Calculated properties

DFT (PBEsol) predicts that CoPtCu in P3m1 (-0.8% biaxial strain in the (0001) plane) has an average volume per atom of 13 Å3/atom.
DFT (PBEsol) gives Al6Pt6W in Cm (-2% biaxial strain in the (001) plane) an average volume per atom of 16 Å3/atom.
DFT (PBEsol) predicts that SnGe in P63mc has an average volume per atom of 28 Å3/atom.
DFT (PBEsol) gives SnTi2O6 in C222 an average volume per atom of 21 Å3/atom.
rev-vdW-DF2 gives InCdNH2 in P-6m2 an average volume per atom of 16 Å3/atom.
DFT (PBEsol) predicts that Ga2BP3 in P3m1 has an average volume per atom of 17 Å3/atom.
PET-OMAD-S (machine-learned potential) gives A15 Cr3Si (-3.6% biaxial strain in the (111) plane) an average volume per atom of 11 Å3/atom. In experiments on unstrained Cr3Si (Pm-3n), the volume is 11.81 Å³/atom (diffraction).
r²SCAN+D3(BJ) predicts that AlBNP in P-6m2 has an average volume per atom of 16 Å3/atom.
DFT (PBE) predicts that Hg4ZnTe5 in I-4m2 (+1.5% biaxial strain in the (110) plane) has an average volume per atom of 36 Å3/atom.
DFT-LDA gives beta-GaS in P63/mmc an average volume per atom of 21 Å3/atom. In the lab, it shows a volume of 21.57 Å³/atom (diffraction).
DFT (PBEsol) predicts that AgCo in P-6m2 has an average volume per atom of 14 Å3/atom.
DFT (r2SCAN) predicts that hcp Lu has an average volume per atom of 29 Å3/atom. When it is measured, the volume is 29.50 Å³/atom (diffraction).